DFT results

Formula, Space group, System, experiment, Theory, Volume per atom [Å³ per atom]
WC-type NbN, P-6m2, +2% uniaxial strain along [11-20], unstrained NbN (P-6m2): volume 10.44 Å³/atom (diffraction), r²SCAN, 11.0